Q: What does PET-OMAD-S (machine-learned potential) give for rhombohedral ordered Ga0.6Al0.4P0.4Sb0.6 [R3m] (-0.5% equibiaxial strain in (0001))?
A: The volume per atom is 25 Å3/atom.

Task: estimate the DFT (PBEsol) result for rhombohedral CrGeSTe [R-3m].
Answer: magnetic moment per atom 1.0 μ_B/atom

Task: estimate the r2SCAN meta-GGA result for Cd3HgS2Se2 [R3m].
Answer: formation energy per atom -0.6 eV per atom

Task: estimate the DFT (PBEsol) result for cubic HfPdCu4 [F-43m].
Answer: direction-averaged Drude plasma frequency 2.949 eV, ⟨ρλ⟩ (orientational average) 24.50 10⁻¹⁶ Ω m², Poisson's ratio (Hill) 0.328, polycrystalline P-wave velocity 4.899 km/s, speed of sound (shear waves, polycrystal) 2.478 km/s and Debye temperature ΘD from the average sound velocity 350.8 K

Measurements on unstrained AlSb (F-43m) find a highest zone-centre phonon of 319 cm⁻¹ (infrared reststrahlen reflectivity).
Task: estimate the PET-OMAD-S (machine-learned potential) result for cubic AlSb (aluminum antimonide) [F-43m] (under +1.5% shear between [110] and [001]) (remark: without LO-TO splitting).
Answer: highest phonon wavenumber at q = 0 (without LO–TO splitting) 312 cm⁻¹

Task: estimate the PBEsol+D3(BJ) result for trigonal La3P2S [P-3m1].
Answer: volume per atom 25 Å3/atom

Q: What does r2SCAN+rVV10 give for orthorhombic SrAl2O4 (strontium aluminate) [Ama2]?
A: The conduction-band effective mass is 0.45 m0.

Task: estimate the WC result for trigonal TiWAlC [P-3m1].
Answer: mean density of states in a window of roughly ±0.2 eV centred on EF 0.343 states/eV per atom